- CN6O in Pnma: r2SCAN+D3(BJ) calculated electronic band gap 4.04 eV
- NbTa2C2 in R-3m, fixed NbV2C2 cell: MACE-MPA-0 (machine-learned potential) (remark: without LO-TO splitting) highest-frequency Γ mode without LO–TO splitting 772 cm-1
- CaScSe2 in R-3m: PBEsol ρ × λ (directional average) 16.71 10⁻¹⁶ Ω m², ab-plane ρ × λ 14.51 10⁻¹⁶ Ω m², product of resistivity and electron mean free path along the c direction 23.95 10⁻¹⁶ Ω m², VRH Poisson's ratio 0.236, isotropic aggregate V_P 5.300 km/s, S-wave velocity of the polycrystalline material 3.117 km/s
- YScSbAsO8 in I-4m2: PBEsol (remark: without LO-TO splitting) highest-frequency Γ mode without LO–TO splitting 871 cm-1
- L10 CoPt in P4/mmm, -2.4% strain applied along the [110] axis: HSE06 total magnetic moment per atom 1.26 μ_B/atom [lab value: unstrained CoPt (P4/mmm): net moment = 1.2 μB/atom]
- CsAcF4 in P4/mmm, +2% strain applied along the [001] axis: HSE06 calculated electronic band gap 7.91 eV
- CsRb3Te2 in P-4m2: SevenNet-l3i5 (machine-learned potential) average volume per atom 54.9 Å^3/atom
- MoNi4 in I4/m, (001) in-plane biaxial strain of +3%, no out-of-plane cell relaxation: AM05 calculated electronic band gap 0.00 eV [lab value: unstrained MoNi4 (I4/m): band gap = 0 eV (metallic, no gap)]
- ordered CdS0.25Se0.25Te0.5 in P3m1: HSE06 electron band mass 0.12 m_0
- CoNiAg4 in P4/mmm, fixed CoNiCu4 cell: HSE06 total magnetic moment per atom 0.41 μ_B/atom
- magnesium metagermanate ilmenite, +0.5% strain applied along the [0001] axis: HSE06 calculated electronic band gap 5.90 eV [lab value: unstrained MgGeO3 (Pbca): optical gap = 5.68 eV (polycrystal, 295 K, diffuse reflectance)]
- SnMoTe4 in P-6m2: rMS-RPBEl (remark: doubtful: it includes the strain energy of another functional's geometry) E_f -0.07 eV atom⁻¹
- Cu2AgZn in P4mm: PET-MAD-S 1.6 (machine-learned potential) average volume per atom 13.5 Å^3/atom
- LiIrS2 in P-3m1: rev-vdW-DF2 single-crystal elastic constant C13 38.72 GPa, single-crystal elastic constant C33 89.29 GPa, single-crystal elastic constant C44 32.65 GPa, VRH Poisson's ratio 0.259, isotropic aggregate V_P 4.493 km/s, S-wave velocity of the polycrystalline material 2.564 km/s
- SrTiO3 (strontium titanate) in P2_1/m: PBEsol (remark: doubtful) κ_l,avg (300 K) 5.450 W/m-K, lattice thermal conductivity (κ_xx + κ_yy + κ_zz)/3 at 300 K with one isotope per element 5.464 W/m-K [lab value: SrTiO3 (cubic, Pm-3m): thermal conductivity = 11.2 W/(m K) (single crystal, 300 K)]
- Mg2GeSe4 in I-42m: PET-OMat-S (machine-learned potential) bulk modulus K 26 GPa
- In2AlP3 in Cm: PBEsol softest optical mode frequency at q = 0 (negative if unstable) 37.04 cm-1
- CuInSe2 (copper indium diselenide) in P3m1: PET-OMat-S (machine-learned potential) E_f -0.39 eV atom⁻¹ [lab value: CuInSe2 (I-42d): formation enthalpy = -200 kJ/mol]
- Bi3O4Br in P4/mmm: SevenNet-0 (machine-learned potential) bulk modulus K 52 GPa
- SiGe in R-3m, -0.75% biaxial strain in the (0001) plane: GLLB-SC calculated direct band gap 0.935 eV
- Cu2ZnI2Cl2 in Cmm2: PET-OMat-S+D3(BJ) (machine-learned potential) Voigt–Reuss–Hill shear modulus 12.52 GPa, VRH-averaged elastic modulus E 33.31 GPa, ω_max(Γ) of the simulation cell 262.5 cm-1, ΔE_mix vs. P-42m Cu2ZnI4 and P-42m Cu2ZnCl4 11.57 meV atom⁻¹, VRH Poisson's ratio 0.331, isotropic aggregate V_P 3.195 km/s
- MnGaSn in I4mm: mBEEF N(E) within ~0.4 eV of E_F 0.540 states/eV per atom, max. atomic spin moment m_s 3.815 μ_B
- wurtzite cadmium telluride, under 2 GPa: r2SCAN ΔV/V -4.343 %
- Ta5Sn in Cmmm: PBEsol N(E) within ~0.2 eV of E_F 0.718 states/eV per atom, Voigt–Reuss–Hill shear modulus 67.00 GPa, VRH-averaged elastic modulus E 180.4 GPa, VRH Poisson's ratio 0.346, isotropic aggregate V_P 4.267 km/s, S-wave velocity of the polycrystalline material 2.068 km/s
- LiLa2CuO2S2 in P-4m2, -1.6% (100) biaxial strain: r2SCAN (remark: without LO-TO splitting) highest-frequency Γ mode without LO–TO splitting 493 cm-1
- CaBiSbTiO6 in R3: PBEsol average volume per atom 13.8 Å^3/atom
- Ca2PbBr6 in C2/m, +2.4% biaxial strain in the (001) plane: GW (G₀W₀@PBE) calculated electronic band gap 4.92 eV
- Ti3S3Se2Te in R3: HSE06+D3(BJ) E_f -1.36 eV atom⁻¹
- YScInN3 in I4mm: LDA average volume per atom 12.6 Å^3/atom
- HfZr3Zn2 in P4mm: r2SCAN+rVV10 E_f -0.20 eV atom⁻¹
- Ba2OsBiO6 in R-3: r2SCAN+SOC (remark: not the ground state) max. atomic spin moment m_s 2.046 μ_B, maximum absolute local orbital moment 0.082 μ_B
- WAg5 in R32: r2SCAN (remark: without LO-TO splitting) highest-frequency Γ mode without LO–TO splitting 172 cm-1